With GGA-PBE, we obtain for MnNi3Ge2 (Pnma) a formation energy of -0.2 eV per atom. Calculations on tetragonal BaCa2PbO (P4/mmm) with r²SCAN (remark: doubtful: it includes the strain energy of another functional's geometry) yield a formation energy of -1.6 eV per atom. Measurements on HfSiO4 (I41/amd) find a formation enthalpy of -2050 kJ/mol (powder, 298 K, drop solution calorimetry). Calculations on HfSiO4 (Pmma) with MACE-MPA-0 (machine-learned potential) yield a formation energy of -3.2 eV per atom. Calculations on tetragonal Pd3As (I-4) with LDA yield a formation energy of -0.4 eV per atom. Calculations on orthorhombic LiAgF2 (Pmn21) with SevenNet-0 (machine-learned potential) yield a formation energy of -1.9 eV per atom. Calculations on orthorhombic Pb2ZrTiO6 (Pmm2) (started as Pm) with GGA-PBEsol yield a formation energy of -2.5 eV per atom. With MACE-MPA-0 (machine-learned potential), we obtain for monoclinic YInGa2Al2N6 (Cm) a formation energy of -0.8 eV per atom. With GGA-PBE, we obtain for AlScFe2O6 (R3) (remark: doubtful: it includes the strain energy of another functional's geometry) a formation energy of -2.2 eV per atom. Calculations on trigonal In3As2Sb (P3m1) with r²SCAN yield a formation energy of -0.3 eV per atom. With GGA-PBEsol, we obtain for rhombohedral Pb2SSe (R-3m) a formation energy of -0.6 eV per atom. With optB88-vdW, we obtain for orthorhombic Zr2WVO8 (Cmmm) (remark: doubtful: it includes the strain energy of another functional's geometry) a formation energy of -3.0 eV per atom. With TPSS, we obtain for trigonal Cd6SeSTe4 (P3) (remark: doubtful: it includes the strain energy of another functional's geometry) a formation energy of -0.5 eV per atom. Calculations on monoclinic Hf4S6TeSe (Pm) with PBE+D3(BJ) yield a formation energy of -1.5 eV per atom. Calculations on orthorhombic Cu3NbS2Te2 (Cmm2) with GGA-PBE yield a formation energy of -0.3 eV per atom. With GGA-PBEsol, we obtain for orthorhombic Ni5Au7AgSn3 (Amm2) a formation energy of 0.0 eV per atom. Calculations on tetragonal SnHgSeTe (P4/mmm) with PET-OMAD-S (machine-learned potential) yield a formation energy of -0.2 eV per atom. Calculations on rhombohedral Sc2AlBiO6 (R3) (R3 order with 38% unlike pairs) with GGA-PBEsol yield a formation energy of -2.8 eV per atom. Measurements on MgO (Fm-3m) find a formation enthalpy of -601.7 kJ/mol (298 K, Kubaschewski thermochemical tables). Calculations on MgO (Fm-3m) with r²SCAN yield a formation energy of -3.0 eV per atom. Calculations on monoclinic Fe4SbB3O10 (Cm) with PBE+U yield a formation energy of -2.1 eV per atom. Calculations on WMoS2Se2 (Pm) with optB86b-vdW (remark: doubtful: it includes the strain energy of another functional's geometry) yield a formation energy of -0.8 eV per atom. With r²SCAN, we obtain for AlInAs2 (P-3m1) (remark: doubtful: it includes the strain energy of another functional's geometry) a formation energy of 0.0 eV per atom. With GGA-PBE, we obtain for rhombohedral TiNbC2 (R-3m) a formation energy of -0.8 eV per atom. With GGA-PBE, we obtain for trigonal In4Se3S (P3m1) (remark: doubtful: it includes the strain energy of another functional's geometry) a formation energy of -0.5 eV per atom. Calculations on tetragonal Pb2OS (P-4m2) with LDA yield a formation energy of -0.6 eV per atom. Calculations on monoclinic Sn6C5 (C2/m) with GGA-PBEsol yield a formation energy of 1.1 eV per atom. With GGA-PBEsol, we obtain for tetragonal Cs2ClBr (P4mm) (remark: doubtful: it includes the strain energy of another functional's geometry) a formation energy of -1.9 eV per atom. With PET-OMAD-S (machine-learned potential), we obtain for an isolated sheet of Mo3S5Se a formation energy of -0.9 eV per atom. With BLYP, we obtain for trigonal Fe3CoPd2 (P3m1) (remark: doubtful: it includes the strain energy of another functional's geometry) a formation energy of 0.1 eV per atom. Calculations on K2NiF4-type Sr2VO4 with GGA-PBE (remark: doubtful: it includes the strain energy of another functional's geometry) yield a formation energy of -2.7 eV per atom. Calculations on orthorhombic Ta2Mo2GeSi7 (Imm2) with AM05 yield a formation energy of -0.5 eV per atom. With AM05, we obtain for tetragonal W4CS (I-4m2) a formation energy of 0.5 eV per atom. With PBE+D3, we obtain for Na2Te3 (Cmce) (remark: doubtful: it relaxed to a cell whose proportions differ from the given one's by over 8%) a formation energy of -0.6 eV per atom.